At the r2SCAN+D3(BJ) level, In4Ga4SSe7 (space group P3m1) shows a lattice parameter a of 3.860 Å, a unit-cell parameter c of 32.95 Å, a mass density of 5.167 g/cm³, a mean nearest-neighbour distance of 2.529 Å, a shortest Se–neighbor distance in the first coordination shell of 2.488 Å and a maximum first-shell bond length around selenium of 2.609 Å.
At the PBE level, trimagnesium diphosphide (space group Pn-3m, cubic) (-1.5% equibiaxial strain in (111)) shows a lattice parameter a of 5.977 Å, a mass density of 2.098 g/cm³, a mean nearest-neighbour distance of 2.576 Å, a shortest P–neighbor distance in the first coordination shell of 2.571 Å, a maximum first-shell bond length around phosphorus of 2.611 Å and a lattice strain perpendicular to the (111) planes of 0.844 %. In experiments on unstrained Mg3P2 (Ia-3), the density is 2.055 g/cm³. In experiments on unstrained Mg3P2 (Pn-3m), a = 5.92 Å (diffraction).
According to PBEsol, AlInO$_3$ (space group R3c, rhombohedral) has a lattice parameter a of 5.150 Å, a unit-cell parameter c of 13.34 Å, a mass density of 6.172 g/cm³ and a mean nearest-neighbour distance of 1.935 Å.
At the PBEsol level, RuMnAs (space group P-62m, hexagonal) shows a lattice parameter a of 6.442 Å, a unit-cell parameter c of 3.575 Å, a mass density of 8.953 g/cm³, a mean nearest-neighbour distance of 2.490 Å, a shortest Ru–neighbor distance in the first coordination shell of 2.429 Å and a maximum first-shell bond length around ruthenium of 2.439 Å. In the lab, it shows a = 6.518, c = 3.619 Å.
At the PBEsol level, Co$_6$Ru (space group Cmcm, orthorhombic) shows a lattice parameter a of 7.003 Å, a unit-cell edge length b of 5.679 Å, a unit-cell parameter c of 8.040 Å, a mass density of 9.445 g/cm³ and a mean nearest-neighbour distance of 2.320 Å.
According to PBEsol, LiRhPdBi (space group F-43m) has a lattice parameter a of 6.366 Å, a mass density of 10.95 g/cm³ and a mean nearest-neighbour distance of 2.756 Å.
According to PBE, cubic perovskite yttrium monoaluminate has a lattice parameter a of 3.708 Å, a mass density of 5.337 g/cm³ and a mean nearest-neighbour distance of 2.008 Å. In experiments on YAlO3 (perovskite, Pnma), the density is 5.37 g/cm³ (single crystal).
At the r²SCAN level, Nb$_2$ZrHf$_3$N$_6$ (space group P3m1, trigonal) (-1.2% equibiaxial strain in (0001)) shows a lattice parameter a of 3.138 Å, a unit-cell parameter c of 15.77 Å, a mass density of 11.07 g/cm³, a mean nearest-neighbour distance of 2.222 Å, a shortest Hf–neighbor distance in the first coordination shell of 2.196 Å and a maximum first-shell bond length around hafnium of 2.259 Å.
At the LDA level, Al$_2$Ga$_3$InN$_6$ (space group Cm, monoclinic) (+1.5% equibiaxial strain in (001)) shows a lattice parameter a of 11.94 Å, a unit-cell edge length b of 3.232 Å, a unit-cell parameter c of 7.500 Å, a mass density of 5.502 g/cm³, a mean nearest-neighbour distance of 1.925 Å and a shortest In–neighbor distance in the first coordination shell of 2.089 Å.
At the PBEsol level, CoAsO$_3$ (space group R3c, rhombohedral) (+1% equibiaxial strain in (0001)) shows a lattice parameter a of 5.297 Å, a unit-cell parameter c of 12.94 Å, a mass density of 5.766 g/cm³, a mean nearest-neighbour distance of 1.913 Å, a shortest O–neighbor distance in the first coordination shell of 1.907 Å and a maximum first-shell bond length around oxygen of 1.950 Å.
According to r2SCAN+D3(BJ), ReSnS$_2$Se$_2$ (space group P3m1, trigonal) has a lattice parameter a of 3.489 Å, a unit-cell parameter c of 24.47 Å, a mass density of 6.786 g/cm³ and a mean nearest-neighbour distance of 2.549 Å.
According to LDA, CdZnSeTe (space group Pmm2) (-2% biaxial strain in the (001) plane) has a lattice parameter a of 4.113 Å, a unit-cell edge length b of 4.161 Å, a unit-cell parameter c of 6.156 Å, a mass density of 6.058 g/cm³, a mean nearest-neighbour distance of 2.511 Å and a shortest Se–neighbor distance in the first coordination shell of 2.443 Å.
At the PBE level, Ni$_2$NdTbAs$_2$ (space group P6$_3$/mmc, hexagonal) shows a lattice parameter a of 4.101 Å and a unit-cell parameter c of 15.74 Å.
At the PBEsol level, FeCo (space group C2/m, monoclinic) shows a lattice parameter a of 4.848 Å, a unit-cell edge length b of 7.908 Å, a unit-cell parameter c of 6.813 Å, a mass density of 8.756 g/cm³, a mean nearest-neighbour distance of 2.398 Å and an interaxial angle β in the conventional cell of 90.15 degrees. In experiments on FeCo (wairauite, Pm-3m), the density is 8.2 g/cm³.
At the PBE level, ZrMoN2 (space group P-3m1) shows a lattice parameter a of 2.968 Å, a unit-cell parameter c of 5.846 Å, a mass density of 8.013 g/cm³, a mean nearest-neighbour distance of 2.227 Å, a shortest Mo–neighbor distance in the first coordination shell of 2.201 Å and a maximum first-shell bond length around molybdenum of 2.201 Å.
According to PBEsol, Pd$_6$PtFe$_7$ (space group P4/mmm, tetragonal) (-0.75% equibiaxial strain in (001)) has a lattice parameter a of 2.652 Å, a unit-cell parameter c of 26.14 Å, a mass density of 11.06 g/cm³, a mean nearest-neighbour distance of 2.645 Å, a shortest Pt–neighbor distance in the first coordination shell of 2.652 Å and a maximum first-shell bond length around platinum of 2.653 Å.
According to PBEsol, TaWTi2Si4 (space group Pmm2) (-2% biaxial strain in the (100) plane) has a lattice parameter a of 3.090 Å, a unit-cell edge length b of 7.899 Å, a unit-cell parameter c of 4.801 Å, a mass density of 8.118 g/cm³, a mean nearest-neighbour distance of 2.590 Å and a shortest Ti–neighbor distance in the first coordination shell of 2.579 Å.
At the PBE level, NaLiB2O4 (space group I-4) shows a lattice parameter a of 4.476 Å, a unit-cell parameter c of 19.45 Å, a mass density of 2.953 g/cm³, a mean nearest-neighbour distance of 1.656 Å, a shortest Li–neighbor distance in the first coordination shell of 2.081 Å and a maximum first-shell bond length around lithium of 2.157 Å.
According to PBEsol, In$_5$Cu$_3$ (space group Pm, monoclinic) (-1% equibiaxial strain in (001)) has a lattice parameter a of 5.835 Å, a unit-cell edge length b of 3.296 Å, a unit-cell parameter c of 8.240 Å, a mass density of 8.116 g/cm³, a mean nearest-neighbour distance of 2.618 Å and a shortest Cu–neighbor distance in the first coordination shell of 2.505 Å.
According to rVV10, SnLuPBr (space group R3m, rhombohedral) (uniaxially strained by -1.5% along [0001]) has a lattice parameter a of 3.886 Å, a unit-cell parameter c of 25.50 Å, a mass density of 6.044 g/cm³, a mean nearest-neighbour distance of 2.808 Å, a shortest Br–neighbor distance in the first coordination shell of 2.923 Å and a maximum first-shell bond length around bromine of 2.923 Å.
According to r²SCAN, ThLi$_2$N$_2$ (space group P-3, trigonal) (under 3 GPa pressure) has a lattice parameter a of 6.363 Å, a unit-cell parameter c of 5.442 Å, a mass density of 7.151 g/cm³, a mean nearest-neighbour distance of 2.082 Å, a shortest N–neighbor distance in the first coordination shell of 1.990 Å and a maximum first-shell bond length around nitrogen of 2.090 Å. Experiment gives ThLi2N2 (P-3) at ambient pressure a = 6.388 Å and a density of 6.98 g/cm³ (X-ray density).
At the PBE level, MnW$_2$C$_2$ (space group P4/mbm, tetragonal) shows a lattice parameter a of 5.945 Å and a unit-cell parameter c of 2.933 Å.
At the PBE level, Ni$_4$GeSi$_3$ (space group Pm, monoclinic) (uniaxially strained by -0.8% along [001]) shows a lattice parameter a of 5.209 Å, a unit-cell edge length b of 3.429 Å, a unit-cell parameter c of 5.627 Å, a mass density of 6.470 g/cm³, a mean nearest-neighbour distance of 2.302 Å and a shortest Si–neighbor distance in the first coordination shell of 2.279 Å.
According to PBEsol, Ga$_2$NiPt (space group P4/mmm, tetragonal) (+1.2% equibiaxial strain in (001)) has a lattice parameter a of 3.052 Å, a unit-cell parameter c of 5.730 Å, a mass density of 12.23 g/cm³, a mean nearest-neighbour distance of 2.560 Å, a shortest Ni–neighbor distance in the first coordination shell of 2.529 Å and a maximum first-shell bond length around nickel of 2.529 Å.